compound; symmetry; case; lab value; method; atomic volume [Å³/atom]
ordered Mg0.25Zn0.75S; P3m1, #156; (0001) biaxial strain, ε = -0.75%; -; PET-OMat-S (machine-learned potential); 20.7
ordered GeSe0.5Te0.5; R-3m, #166; -; -; DFT (PBE); 24.9
Cl4Hf; P2/c, #13; -; volume = 27.35 Å³/atom (diffraction); DFT-LDA; 24.6
Ga2N5Sc2Y; R3m, #160; -; -; DFT-LDA; 10.9
CuGaOSe; R3m, #160; at p = 6 GPa; -; MACE-MPA-0 (machine-learned potential); 15.8
GeS4Sb2; R3m, #160; +4.5% [11-20] uniaxial strain; -; rev-vdW-DF2; 23.5
CoMn; P-6m2, #187; -3% [0001] uniaxial strain; -; DFT (PBEsol); 9.9
GeIn2O6Zn; I4/m, #87; -; -; DFT (PBEsol); 11.0
L11 CuNi; -; -; -; DFT (PBE); 11.3
BaSrSb; Imm2; -; -; MACE-MPA-0 (machine-learned potential); 40.7
OZn; P42/mmc, #131; -; OZn (P63mc): volume = 11.90 Å³/atom (293 K, diffraction); DFT (PBE); 12.5
Na2TaNbO6; Pmm2; at 12 GPa; -; r2SCAN meta-GGA; 11.7
bcc Ba; -; -; volume = 62.50 Å³/atom (5 K, diffraction); optB88-vdW; 60.0
Cd2Se3Sn; I4/mmm, #139; (100) biaxial strain, ε = +2.4%; -; PET-OMAD-S (machine-learned potential); 24.1
Cd2Hf; Fd-3m, #227; -; -; DFT (PBEsol); 20.2
IrMoO5; Amm2, #38; (001) biaxial strain, ε = +1.5%; -; SevenNet-l3i5 (machine-learned potential); 13.7